Simulation summary

## orthorhombic Rb-Ag-Bi compound Rb2AgBi (Cmcm, No. 63)
r²SCAN results
E_f: -0.41 eV atom⁻¹

## tetragonal Au-Al compound Au4Al (I4/m, No. 87)
r²SCAN results
atomic volume: 17.0 A^3/atom
measured: Au4Al (P213): volume 16.59 Å³/atom (diffraction)

## hexagonal La-Ti-Bi compound La5TiBi3 (P63/mcm, No. 193)
r2SCAN+rVV10 results
mass per unit volume: 8.00 g/cm3
energy above the convex hull of competing phases: 196 meV per atom
cohesive energy (E_coh): 4.46 eV atom⁻¹
DOS(EF): 0.93 per eV per atom

## hexagonal lithium magnesium nickel boride (LiMgNi2B2) (P6222, No. 180), spin polarization neglected
r²SCAN results
compression modulus: 148 GPa

## ZnInGaSe4 (I-4)
HSEsol results
magnetization M: 0.00 μB per atom

## monoclinic niobium molybdenum boride (Nb2MoB8) (C2/m, No. 12)
GGA-PBE results
E_f: -0.51 eV atom⁻¹

## CaFeO2 (P-421m)
r2SCAN linear response results
energy width of the spin-wave dispersion from a linear-response (LR) calculation: 94 meV
θCW (linear response): -578 K
magnon velocity vm calculated by the linear-response method: 36.3 km/s
linear-response MFA antiferromagnetic transition temperature T_N: 677 K

## RbGdHgS3 (Cmcm)
r²SCAN results
E_f: -1.47 eV atom⁻¹

## monoclinic Cs2TiCl4F2 (C2/m, No. 12)
HSE results
theoretical smallest direct gap: 3.57 eV

## orthorhombic Ce3B10C4 (Amm2, No. 38)
r²SCAN results
mass per unit volume: 5.21 g/cm3
energy above the convex hull of competing phases: 57 meV per atom
cohesive energy (E_coh): 6.62 eV atom⁻¹
DOS(EF): 0.41 per eV per atom

## cubic gallium hafnium chloride (Ga2HfCl6) (Fm-3m, No. 225)
r2SCAN+rVV10 results
atomic volume: 25.7 A^3/atom

## tetragonal Mn-Ni-Be compound Mn3Ni5Be8 (I4/mmm, No. 139)
r2SCAN+rVV10 results
magnetization M: 0.00 μB per atom

## triclinic Sc-Hf-Ni compound Sc4Hf6Ni9 (P-1, No. 2)
r²SCAN results
atomic volume: 16.4 A^3/atom

## Ba2LuMoO6 (Immm)
r2SCAN+U results
mass per unit volume: 7.35 g/cm3
energy above the convex hull of competing phases: -15 meV per atom

## MoB3P5 (P3m1), compare: mixture
RPBE results
volume V from the Hammer–Hansen–Nørskov functional (RPBE): 13.49 A^3/atom
RPBE enthalpy of formation ΔHf at 0 K: -0.389 eV atom⁻¹

## Hf2TcRu (Fm-3m)
r²SCAN results
E_f: -0.72 eV atom⁻¹

## cubic bismuth mercury fluoride (BiHgF6) (Fm-3m, No. 225)
r²SCAN results
atomic volume: 21.1 A^3/atom

## ZnSc2S4 thiospinel, gap: HSE06, wavelength: 589, thickness: 500
r2SCAN+rVV10 with independent particles and HSE06's gap results
IPA optical dielectric constant: 6.51

## rhombohedral gallium chromium oxide (GaCrO3) (R3c, No. 161)
a test of r2SCAN+U's magnetic order (no splitting calculated) results
mean AM spin splitting at the HSE06 level: 0.000 eV

## rhombohedral sodium erbium sulfide (NaErS2) (R-3m, No. 166)
HSE results
remark: 4f levels left out
theoretical band gap Eg: 3.16 eV

## LiBF4 (P3121)
GGA-PBE results
atomic volume: 13.8 A^3/atom
measured: volume 12.67 Å³/atom (200 K, diffraction)

## In2BiPo2 (P-3m1)
r2SCAN+rVV10 results
atomic volume: 38.2 A^3/atom

## tetragonal LiCoAsO4 (I-42d, No. 122)
HSE results
theoretical band gap Eg: 4.12 eV

## Ba3CdGa2Si3 (P-62m)
r²SCAN results
mass per unit volume: 4.94 g/cm3
cohesive energy (E_coh): 3.50 eV atom⁻¹
DOS(EF): 0.38 per eV per atom